Crystal, Symmetry, Case, Method, Remark, Result, lab value
sodium magnesium arsenide NaMgAs, "P4/nmm, tetragonal", -, DFT (PBEsol), -, V/N 22.7 Å3/atom, volume = 23.18 Å³/atom (diffraction)
half-Heusler LuNiSb, "F-43m, cubic", -, DFT-LDA, without LO-TO splitting, highest optical phonon frequency at Γ 203 1/cm, -
magnesium zinc oxide MgZn2O3, "I4/mmm, tetragonal", -1.5% uniaxial strain along [001], MS2, -, electron effective mass m* 0.23 m₀, -
ordered RbI0.5Cl0.5, "P4/mmm, tetragonal", -, DFT (PBEsol), -, bulk modulus B 13 GPa, -
fluorite-type PtSn2, -, -3% uniaxial strain along [111], DFT (PBE), -, electronic DOS in a window of about ±0.2 eV centered on the Fermi energy 0.353 states/eV per atom; mean magnitude of the group velocity on the Fermi surface 8.524 10⁵ m/s, -
lithium fluoride (LiF), "Fm-3m, cubic", at 12 GPa, WC, -, V/N 7.3 Å3/atom, LiF (Fm-3m) at ambient pressure: volume = 8.17 Å³/atom (diffraction)
rock-salt barium monosulfide, "Fm-3m, cubic", +0.75% biaxial strain in the (111) plane, revPBE, -, electron effective mass m* 0.46 m₀, -
magnesium metasilicate (MgSiO3), "R-3c, rhombohedral", -, r2SCAN meta-GGA, doubtful, harmonic mean of the directional hole effective masses 2.937 m₀, -
Sc2BC2, "I4/mmm, tetragonal", -, DFT (PBEsol), -, V/N 11.5 Å3/atom, -
MoSiAs, "P4/nmm, tetragonal", -, r2SCAN+SOC, -, V/N 15.4 Å3/atom, -
zirconium hafnium carbide ZrHf2C3, "Immm, orthorhombic", -, DFT (PBEsol), -, crystal density 10.82 g cm⁻³; mean NN distance 2.305 Å; a-axis lattice constant 3.272 Å; lattice parameter b 4.627 Å; unit-cell parameter c 9.817 Å; mean Hf-site bond distance (CN = 6) 2.309 Å, -
B1 scandium monophosphide, -, -, r2SCAN meta-GGA, -, intrinsic resistivity at 300 K 15.3 uOhm cm, -